{"formula": "rhombohedral Gd3InO6 (gadolinium indium oxide)", "sg": "R-3, No. 148", "xc": "DFT (r2SCAN)", "computed bandgap [eV]": 3.89}
{"formula": "tetragonal LiInO2 (lithium indate)", "sg": "I41/amd, No. 141", "experiment": "optical gap = 4.0 eV (from a Tauc plot, at an unstated temperature, by diffuse reflectance, on a powder)", "xc": "hybrid DFT (HSE06)", "computed bandgap [eV]": 3.39}
{"formula": "α-strontium metatantalate", "experiment": "band gap = 4.4 eV (orthorhombic)", "xc": "an optimally tuned hybrid with spin-orbit coupling", "computed bandgap [eV]": 5.45}
{"formula": "inverse spinel dizinc stannate", "sg": "P4122, No. 91", "xc": "DFT (r2SCAN)", "computed bandgap [eV]": 2.01}
{"formula": "BaSeF", "sg": "Cmce", "xc": "DFT (r2SCAN)", "computed bandgap [eV]": 1.43}
{"formula": "sillenite-type Bi12GeO20", "experiment": "optical gap = 3.0 eV (approximate absorption edge)", "xc": "DFT (r2SCAN)", "computed bandgap [eV]": 2.94}
{"formula": "cubic Nd3Cu3Sb4 (neodymium copper antimonide)", "sg": "I-43d, No. 220", "xc": "DD-r²SCANH", "remark": "4f levels left out", "computed bandgap [eV]": 0.45}
{"formula": "cubic Mg2SiO4 (dimagnesium silicate)", "sg": "Fd-3m, No. 227", "experiment": "Mg2SiO4 (forsterite, Pnma): band gap = 8.7 eV (300 K, normal-incidence specular reflectance)", "xc": "DD-r²SCANH", "computed bandgap [eV]": 9.19}
{"formula": "monoclinic TiSe3 (titanium triselenide)", "sg": "P21/m, No. 11", "xc": "hybrid DFT (HSE06)", "computed bandgap [eV]": 0.52}
{"formula": "monoclinic SiSe (silicon monoselenide)", "sg": "P21/c, No. 14", "xc": "r²SCAN+rVV10", "computed bandgap [eV]": 0.54}
{"formula": "tetragonal NaZn2InTe4 (sodium zinc indium telluride)", "sg": "I-42m, No. 121", "xc": "DD-r²SCANH with spin-orbit coupling", "computed bandgap [eV]": 1.94}
{"formula": "cubic FeSi (iron monosilicide)", "sg": "Pm-3m, No. 221", "experiment": "FeSi (P213): band gap = 0.04 eV (approximate, correlated semiconductor, low-temperature gap)", "xc": "DFT (r2SCAN)", "computed bandgap [eV]": 0.00}
{"formula": "orthorhombic Zn2PI", "sg": "Pna21, No. 33", "xc": "hybrid DFT (HSE06)", "computed bandgap [eV]": 2.90}
{"formula": "Sr2ZnGe2O7 melilite", "experiment": "band gap = 4.31 eV (powder, 295 K, diffuse reflectance)", "xc": "HSE06 with spin-orbit coupling", "computed bandgap [eV]": 5.02}
{"formula": "monoclinic Ca3Al2As4 (calcium aluminum arsenide)", "sg": "C2/c, No. 15", "xc": "hybrid DFT (HSE06)", "computed bandgap [eV]": 1.73}
{"formula": "monoclinic CsAgCl4 (cesium silver chloride)", "sg": "C2/c, No. 15", "xc": "hybrid DFT (HSE06)", "computed bandgap [eV]": 2.13}